Computed values

[DFT (PBEsol)] rhombohedral double perovskite Ba₂BiTaO₆, -1.6% biaxial strain parallel to (0001): volume = 15.3 Å³ per atom
[DFT (r2SCAN)] YSc₂In₂N₅ [R3m, No. 160]: volume = 12.6 Å³ per atom
[optB88-vdW] Hf₂ZrSe₅Te [Cm, No. 8]: volume = 26.8 Å³ per atom
[DFT (PBE)] Ca₂ZnN₂ [I4/mmm, No. 139], [110] axis strained uniaxially by -1.2%: volume = 16.1 Å³ per atom [measured: unstrained Ca2ZnN2 (I4/mmm): volume 16.26 Å³/atom (diffraction)]
[DFT (PBE)] HfCrCN [R3m, No. 160]: volume = 10.7 Å³ per atom
[DFT (PBEsol)] La3Si2N3O4 [I-4m2]: volume = 11.6 Å³ per atom
[DFT (PBEsol)] Si2CGe [P3m1]: volume = 15.0 Å³ per atom
[DFT (PBEsol)] Cu4In3ScO8 [P2/m]: volume = 13.4 Å³ per atom